DFT results

Crystal, Symmetry, Case, experimental value, Functional, Remark, Result
CoGa₂Nb, "P4/mmm, #123", -2% uniaxial strain parallel to [100], -, SCAN+rVV10, -, magnetic moment per atom 0.2 μB per atom
AsGa₃In₃P₃Sb₂, "Cm, #8", -, -, PBEsol, -, formation energy per atom -0.2 eV/atom
BrCl₅Cs₂Mn, "I4mm, #107", -, -, SCAN+rVV10, -, largest local magnetic moment (spin contribution) 2.981 μB
2H graphite (C), -, +3.6% [112̄0]/[0001] shear strain, "unstrained C (P63/mmc): highest zone-centre phonon 1338 cm⁻¹ (polycrystal, UV Raman)", BEEF-vdW, doubtful: it relaxed to a cell whose proportions differ from the given one's by over 8%; without LO-TO splitting, highest optical phonon frequency at Γ 1568 1/cm